Simulation summary

crystal	space group	case	experiment	theory	remark	result
HfP2S6	Fdd2	-	-	PET-MAD-S 1.6 (machine-learned potential)	-	shear modulus (VRH average) 6.39 GPa; polycrystalline Young's modulus (Hill) 16.41 GPa; Hill-averaged Poisson ratio 0.284; vL (polycrystal) 2.701 km/s; shear sound speed (polycrystalline) 1.484 km/s; elastic-constant Debye temperature TD 163.2 K
Si2GeO6	C222	-3% biaxial strain in the (100) plane	-	CHGNet 0.3.0 (machine-learned potential)	-	atomic volume 14.5 A^3/atom
cubic lutetium monosulfide (LuS)	F-43m	-	-	DFT-PBE	doubtful: it includes the strain energy of another functional's geometry	energy relative to the rock-salt phase 353.6 meV per atom
orthorhombic CoRh	Cmmm	-	-	PW91	-	near-Fermi-level density of states (DOS, window half-width ≈ 0.2 eV) 1.453 states/eV per atom; mean carrier speed at the Fermi energy 3.443 10⁵ m/s; spin polarization P close to the Fermi level -40.77 %; largest single-site spin moment (m_max) 1.914 Bohr magnetons
tetragonal lithium metaniobate (LiNbO3)	P4mm	-	LiNbO3 (R3c): volume = 10.61 Å³/atom (293 K, diffraction)	DFT-PBE	-	atomic volume 12.9 A^3/atom
Sb4NI	P3m1	-	-	rev-vdW-DF2	-	crystal density 6.623 g cm⁻³; average nearest-neighbor distance ⟨dNN⟩ 2.790 Å; cell parameter a 3.880 Å; cell length c 24.16 Å; average Sb-site bond length (first coordination sphere) 2.808 Å
AsNbS4	-	2D sheet	-	DFT-r2SCAN	-	near-Fermi-level density of states (DOS, window half-width ≈ 0.2 eV) 0.113 states/eV per atom
monoclinic AlCd2Ru	Pm	-	-	DFT-PBEsol	-	near-Fermi-level density of states (DOS, window half-width ≈ 0.2 eV) 0.698 states/eV per atom
Sr2MnO4	I4/mmm	+2.25% shear strain between [100] and [001]	-	SevenNet-l3i5 (machine-learned potential)	-	strain-induced change in total energy 1.178 meV per atom; τ 1.253 GPa
rhombohedral AsGaInSb	R3m	-	-	DFT (LDA)	-	atomic volume 27.7 A^3/atom
tetragonal Al2HfO6Sr	I-42m	-	-	DFT-PBE	doubtful: it includes the strain energy of another functional's geometry	ΔEf -3.06 eV atom⁻¹
Zr2Si	I4/mcm	+4.5% biaxial strain in the (001) plane, other dimensions held	-	PET-MAD-S 1.6 (machine-learned potential)	-	strain-induced change in total energy 65.68 meV per atom; mean in-plane normal stress in the tension-positive convention 11.35 GPa
Hf3Nb5N8	Fmm2	-1.5% biaxial strain in the (001) plane	-	DFT-PBE	doubtful: the average over energy may be far from the value at the Fermi level itself, and can even change the other way	near-Fermi-level density of states (DOS, window half-width ≈ 0.4 eV) 0.329 states/eV per atom
monoclinic Ge3Sc2Se3Te3	C2/m	-	-	PET-OMat-S (machine-learned potential)	-	atomic volume 26.3 A^3/atom
SiS2-type beryllium dichloride	-	+3.6% biaxial strain in the (001) plane, other dimensions held	-	HSE03	-	computed electronic band gap 7.64 eV
matlockite-type BaFI	P4/nmm	-0.75% uniaxial strain along [110]	unstrained BaFI (P4/nmm): volume = 28.74 Å³/atom (diffraction)	DFT-PBEsol	-	atomic volume 27.7 A^3/atom